{"formula": "spinel LiO4V2", "xc": "r2SCAN", "V/N [Å^3/atom]": 9.9, "measured": "volume 10.00 Å³/atom (295 K, diffraction)"}
{"formula": "Ga16N18O2Zn5", "sg": "Cm", "xc": "r2SCAN", "V/N [Å^3/atom]": 12.8}